DFT results

In the lab, NiS2 (Pa-3) shows a volume of 15.32 Å³/atom (295 K, diffraction). We ran MACE-MPA-0 (machine-learned potential) on pyrite-type NiS₂ and found that its V/N is 14.7 A^3/atom. We ran r2SCAN on Rb4CuFeF8 (I4/mcm) and found that its magnetic moment per atom is 0.36 μB per atom. We ran PET-OMAD-S (machine-learned potential) on Ge₁₃Si₃ (Cm, #8) (under uniaxial strain of -1.5% in the [010] direction, other dimensions fixed) and found that its E_strain is 2.129 meV per atom and its uniaxial stress (tension positive) is -2.052 GPa. We ran PBE on Fe4CoPt3 (I4/mmm) (-1.2% biaxial strain in the (001) plane) and found that its (001) out-of-plane strain is 1.377 %. We ran RPBE on GeZn2O3 (Cm) (on the lattice of CdZn2O3) (remark: doubtful) and found that its hole effective mass (harmonic mean over directions) is 4.292 m_e. When Ga₃AlSb₄ (Pc, #7) is calculated with HSE06@PBE, the calculated band gap Eg is 1.02 eV. We ran PBE on VInAs (C2) (remark: doubtful: it includes the strain energy of another functional's geometry) and found that its E_f is 0.05 eV/atom. We ran WC on a two-dimensional (2D) nanosheet of Ti₂GeO₂ (at the lattice parameters of V₂GeO₂) and found that its work function Φ is 5.44 eV.